Calculated properties

Crystal  Space group  Case  Theory  Remark  Result  expt.
Rh₃CuAl₂  P3m1  -  r2SCAN+rVV10  -  theoretical Eg 0.00 eV  -
FeIr₂Ge  Fm-3m  -  PBEsol  -  magnetic moment per atom 0.90 μB/atom  -
Cu₃In₂Sn₃  R-3m  -  PBEsol  -  volume 20.1 A^3/atom  -
TaP (tantalum monophosphide)  I4₁md  +1.5% biaxial strain in the (100) plane  HISS  -  theoretical Eg 0.00 eV  unstrained TaP (I41md): band gap = 0 eV (metallic, no gap)
WSn2PtTe8  P3m1  -  r2SCAN+rVV10  -  theoretical Eg 0.00 eV  -
2H delafossite copper aluminum dioxide  -  -  DD-r2SCANH  -  theoretical Eg 3.82 eV  -
Hf₂ZrTiO₈  C2/m  -  GAM  doubtful  effective mass of electrons 1.23 mₑ  -
Ga₂AlP₃  C222  -  HSE06  -  theoretical Eg 2.30 eV  -